Computed values

| Compound | Space group | Case | Method | Result | experiment |
|---|---|---|---|---|---|
| Ag2O3 (silver(III) oxide) | Fdd2, no. 43 | uniaxial strain ∥ [001]: +1.6% | GLLB-SC | theoretical smallest direct gap 1.538 eV | - |
| Sn3SiO8 | Pmmm, no. 47 | Pmmm chemical order, 0% hetero-pairs | GGA-PBE | crystallographic density D_x 6.168 g/cm^3; ⟨d_NN⟩ 1.969 angstrom; unit-cell parameter a 3.121 angstrom; b-axis length 6.588 angstrom; c-axis length 6.707 angstrom | - |
| GeV7C7Sn | P3m1, no. 156 | - | GGA-PBEsol | ΔE_f 0.23 eV atom⁻¹ | - |
| Sn4SSe3 | Pm, no. 6 | - | rev-vdW-DF2 | theoretical band gap E_g 0.63 eV | Sn4SSe3 (alloy, Pnma): band gap 0.99 eV (77 K) |
| Rb4SrMn3F12 | R-3m | - | r2SCAN meta-GGA | largest on-site spin moment 4.600 Bohr magnetons | - |
| CuAgO | Cmcm, no. 63 | +3% equibiaxial strain in (100) | PBE+D3(BJ) | hole effective mass m_h* harmonically averaged over directions 0.882 m₀ | - |
| MnS (manganese sulfide) | Cmc21, no. 36 | uniaxial strain ∥ [100]: +1.5% | PET-OMat-S+D3(BJ) (machine-learned potential) | V/N 21.7 Å^3/atom | unstrained MnS (F-43m): volume 21.95 Å³/atom (diffraction) |
| Na4TeO5 | P-1, no. 2 | +3.6% equibiaxial strain in (001) | GGA-PBEsol | V/N 13.1 Å^3/atom | unstrained Na4TeO5 (P-1): volume 11.88 Å³/atom (diffraction) |